When SnGeSe4 (P2/m) (-3% biaxial strain in the (100) plane) is calculated with DFT (LDA) (remark: doubtful), the DOS within ~0.2 eV of EF is 0.216 states/eV per atom and the strain energy is 15.47 meV atom⁻¹. We ran HSE06@PBE on zinc-blende cadmium telluride (-1.5% (001) biaxial strain) and found that its theoretical direct gap Eg,dir is 1.345 eV. As measured, unstrained CdTe (sphalerite, F-43m) has a band gap of 1.5 eV (at Γ). We ran PET-OMat-S (machine-learned potential) on ordered Ta0.5Nb0.5P (Imm2, no. 44) ((010) plane strained biaxially by +1%, remaining dimensions unchanged) and found that its lowest Γ-point phonon frequency excluding acoustic modes (imaginary reported as negative) is 152.0 cm⁻¹. When a sheet of SnS2 (+0.75% biaxial strain in its plane) is calculated with PW91, the electron affinity is 5.36 eV. We ran DFT-r2SCAN on dhcp Al (P63/mmc) (+3% biaxial strain in the (0001) plane) and found that its DOS within ~0.2 eV of EF is 0.378 states/eV per atom, its Fermi velocity averaged over the Fermi surface is 13.57 10⁵ m/s, its strain energy is 13.43 meV atom⁻¹ and its ⟨σ∥⟩ (tension positive) is 3.682 GPa. We ran DFT-PBE on ordered Ge0.25Si0.75 (C2, no. 5) and found that its volume is 22.5 Å^3/atom. When La2NiAlO6 (P4/mmm, no. 123) is calculated with PET-OMat-S (machine-learned potential), the incompressibility is 172 GPa. When Si3Ge2Sn (P3m1, no. 156) (+0.5% (0001) biaxial strain) is calculated with GW (G0W0 from PBE), the theoretical bandgap is 0.55 eV. When ordered Tl3Si0.5Ge0.5F7 (Cmmm, no. 65) ((100) plane strained biaxially by +2.4%, remaining dimensions unchanged) is calculated with DFT-PBEsol, the ⟨σ∥⟩ (tension positive) is 1.721 GPa. We ran DFT-r2SCAN on Cd3ZnS3Se (Pm) (+2.25% uniaxial strain along [010]) and found that its electron band mass is 0.15 m0. When ordered PtGe0.5Si0.5 (Pm, no. 6) is calculated with DFT-PBE, the DOS within ~0.4 eV of EF is 0.212 states/eV per atom. We ran DFT-PBEsol on bcc tungsten and found that its DOS within ~0.2 eV of EF is 0.459 states/eV per atom and its Fermi velocity averaged over the Fermi surface is 7.970 10⁵ m/s. We ran DFT-r2SCAN on RbAg4In6 (P-6m2, no. 187) (at 2 GPa) and found that its DOS within ~0.4 eV of EF is 0.297 states/eV per atom. When NiCu (Cmmm) is calculated with DFT-PBEsol, the volume is 10.9 Å^3/atom. We ran B3LYP on silica (C2, no. 5) and found that its theoretical direct gap Eg,dir is 7.704 eV. In the lab, SiO2 (P42/mnm) shows an optical gap of 8.75 eV (single crystal, 290 K, optical absorption threshold). We ran SCAN on ordered Ba0.5Sr0.5Hf0.5Ti0.5O3 (F-43m, no. 216) and found that its volume is 13.1 Å^3/atom. We ran DFT-PBEsol on Pb3Ti2S7 (I4/mmm) (on the lattice of Pb3Zr2S7) and found that its DOS within ~0.4 eV of EF is 0.234 states/eV per atom. We ran DFT-PBE on TiFe3Co2 (Cmmm) (-3% biaxial strain in the (010) plane, other dimensions held) (remark: doubtful) and found that its magnetic moment per atom is 1.47 μB/atom. When Sr2GeMnO6 (P-3m1, no. 164) is calculated with CHGNet 0.3.0 (machine-learned potential) (remark: not the ground state; without LO-TO splitting), the highest optical phonon frequency at Γ is 677 cm⁻¹. When ordered W0.75Mo0.25Se2 (Pmm2, no. 25) (+3% (010) biaxial strain) is calculated with DFT-PBE, the electron band mass is 0.58 m0. When Ru4GeSi3 (R3) is calculated with DFT-PBEsol, the formation energy per atom is -0.60 eV per atom. We ran DFT-r2SCAN on CaHfFe4 (P-6m2, no. 187) (spin-restricted) (remark: doubtful: it includes the strain energy of another functional's geometry) and found that its E − EFM (reference started ferromagnetic) is 625.4 meV per Fe atom. We ran DFT (LDA) on GeSc4Te7 (P-3m1) (remark: without LO-TO splitting) and found that its highest optical phonon frequency at Γ is 256 cm⁻¹. When ordered ZnS0.25Se0.5Te0.25 (P3m1, no. 156) is calculated with DFT-r2SCAN (remark: without LO-TO splitting), the highest optical phonon frequency at Γ is 316 cm⁻¹. We ran DFT-PBE on Ta2S5 (Cmmm, no. 65) and found that its DOS within ~0.2 eV of EF is 0.551 states/eV per atom, its VRH shear modulus G is 31.82 GPa and its isotropic Young's modulus in the Voigt–Reuss–Hill (VRH) scheme is 83.91 GPa. We ran SevenNet-l3i5 (machine-learned potential) on lutetium tantalate (Pmn21, no. 31) and found that its incompressibility is 106 GPa. We ran DFT-PBE on cadmium thioaluminate (Fd-3m, no. 227) (fixed CdAl2Se4 cell) and found that its lowest Γ-point phonon frequency excluding acoustic modes (imaginary reported as negative) is 78.57 cm⁻¹, its one-third of the trace of the high-frequency dielectric tensor is 6.926, its polarization-averaged long-wavelength refractive index is 2.632 and its birefringence n∥ − n⊥ relative to the optic axis is 0.000. We ran GLLB-SC on a sheet of ZrSnS4 (+1% biaxial strain in its plane) and found that its electron band mass is 0.36 m0. We ran DFT-r2SCAN on Ag5CuSn2 (Pmm2, no. 25) and found that its DOS within ~0.2 eV of EF is 0.272 states/eV per atom. When Pd3Co3Si2 (Pmmm) is calculated with BLYP, the magnetic moment per atom is 0.41 μB/atom. We ran DFT-PBE on NbMnFe4 (P-6m2) (+2% biaxial strain in the (0001) plane) and found that its out-of-plane strain ε⊥ for the (0001) orientation is -1.029 %. When ordered PbHf0.5Ti0.5O3 (Pmm2, no. 25) is calculated with DFT-PBE, the volume is 13.9 Å^3/atom.